formula & space group & case & functional & result & measured \\
\hline
α-scandium & - & external pressure of 1.5 GPa & PET-OMat-S (machine-learned potential) & volume per atom 24.0 Å3/atom & Sc (P63/mmc) at ambient pressure: volume = 25.00 Å³/atom (diffraction) \\
In7P5As2 & C2 & C2 order with 48% unlike pairs & r2SCAN & lattice parameter a 13.33 Å; unit-cell edge length b 5.962 Å; cell parameter along the c axis 9.426 Å; mass density 4.962 g/cm^3; average nearest-neighbor distance ⟨dNN⟩ 2.569 Å; lattice angle β of the conventional cell 98.12 ° & - \\